First-principles data

Ti3Co3GeSi2 (space group P-62m)
functional: MACE-MPA-0 (machine-learned potential)
remark: without LO-TO splitting
ω_max(Γ): 409 cm-1

L12 ScAl3, -1.5% (001) biaxial strain
functional: PET-OMat-S (machine-learned potential)
remark: without LO-TO splitting
ω_max(Γ): 347 cm-1

InTe (space group P63/mmc), at the lattice parameters of InSe
functional: PBE+D3(BJ)
remark: without LO-TO splitting
ω_max(Γ): 238 cm-1

Li2GeMoSe6 (space group R-3)
functional: PET-MAD-S 1.6 (machine-learned potential)
remark: without LO-TO splitting
ω_max(Γ): 314 cm-1

GeSi2 (space group I-4m2), ε_[001] = +2%, uniaxial
functional: PET-OMAD-S (machine-learned potential)
remark: without LO-TO splitting
ω_max(Γ): 470 cm-1

cubic BaTiO3 (space group Pm-3m), -0.5% uniaxial strain along [110]
functional: rigid-ion Morse (force field)
remark: without LO-TO splitting
ω_max(Γ): 649 cm-1
experiment: unstrained BaTiO3 (P4mm): highest zone-centre phonon = 519 cm⁻¹ (polycrystal, Raman)

Mg2ZnSn2 (space group P2/c)
functional: PET-OMAD-S (machine-learned potential)
remark: without LO-TO splitting
ω_max(Γ): 220 cm-1

double perovskite Ba2YNbO6, (111) biaxial strain, ε∥ = +1%, ε⊥ = 0
functional: DFT-PBE
remark: without LO-TO splitting
ω_max(Γ): 754 cm-1
experiment: unstrained Ba2YNbO6 (Fm-3m): highest zone-centre phonon = 806 cm⁻¹ (powder, Raman)